NiPd (11-20) in R-3m, rhombohedral, 6.7 Å film
functional: PBEsol
density of electronic states g(E) within roughly 0.2 eV on either side of the Fermi level: 1.693 states/eV per atom
spin polarization near EF: -78.09 %
largest local spin magnetic moment μ_spin: 0.879 μB

Ti2SiGe in P-6m2, (010) surface, 5.2 Å film
functional: PBEsol
mean nearest-neighbor separation: 2.508 Å
slab thickness d between the centres of the outermost atoms: 3.923 Å
minimum interatomic distance: 2.492 Å

CdSn3O4 in Amm2
functional: PBE+D3(BJ)
cell parameter a: 3.964 Å
unit cell dimension b: 7.501 Å
cell parameter along the c axis: 9.252 Å
mass density: 6.428 g/cm3
mean nearest-neighbor separation: 2.192 Å
mean interlayer spacing ⟨d⟩: 4.626 Å

monoclinic AlGaO3 in C2/m, (100) surface, 5.9 Å film
functional: PBE
remark: doubtful: it includes the strain energy of another functional's geometry
γ_surf: 0.4 J/m²

Ca2PtZn in Amm2
functional: PBEsol
remark: doubtful: it includes the strain energy of another functional's geometry
E_f: -0.6 eV/atom

zinc-blende GaN in F-43m
functional: PET-OMat-S (machine-learned potential)
cell volume per atom: 12 Å³/atom
lab value: GaN (P63mc): volume = 11.52 Å³/atom (diffraction)

ordered Sn0.5Si0.125Ge0.375 in P3m1, trigonal
functional: RPBE
density of electronic states g(E) within roughly 0.4 eV on either side of the Fermi level: 0.112 states/eV per atom

LaSb2Te2Y in P4mm, tetragonal, Te_i^{0} center, 24-atom cell, from the pure elements
functional: PET-OMAD-S (machine-learned potential)
ΔEf: 3.1 eV

GaSb in I-4m2, (100) surface, 16.4 Å film
functional: PET-MAD-S 1.6 (machine-learned potential)
γ_surf: 0.4 J/m²

ordered In0.5Al0.5Sb in Pmn2_1, orthorhombic
functional: PET-OMAD-S (machine-learned potential)
maximum zone-centre vibrational frequency of the computational cell: 299.0 cm-1

InGaSe2 in R3m, sheet, 1 layer
functional: BLYP+D3(BJ)
calculated VBM–CBM gap: 1.5 eV

hexagonal tungsten disilicide, Mn_W center, 1 in 9
functional: HSE06
remark: doubtful: the moment doesn't fit the electron count, so bands are partly filled on this k-mesh
calculated HOMO-LUMO energy gap ΔEHL: 0.000 eV
total spin moment per cell: 1.75 μB
largest local spin magnetic moment μ_spin: 2.840 μB

Pt2Mo-type Ni2V (0 0 1) in Immm, orthorhombic, 11.3 Å film
functional: WC
γ_surf: 3.4 J/m²

S3TaTeW in P3m1, trigonal, V_Te^{0} center, 24-atom cell
functional: r2SCAN+rVV10
density of electronic states g(E) within roughly 0.4 eV on either side of the Fermi level: 0.397 states/eV per atom

CsGaS2-mC16 (0 0 1), 5.5 Å film
functional: HSE06@PBE
E_vac − E_CBM: 1.7 eV

ordered InP0.75Sb0.25 in P3m1, trigonal, Sb_In^{0} center (site 3 of 4), 32-atom cell, from the pure elements
functional: PBE+D3
remark: doubtful: it includes the strain energy of another functional's geometry
ΔEf: 1.5 eV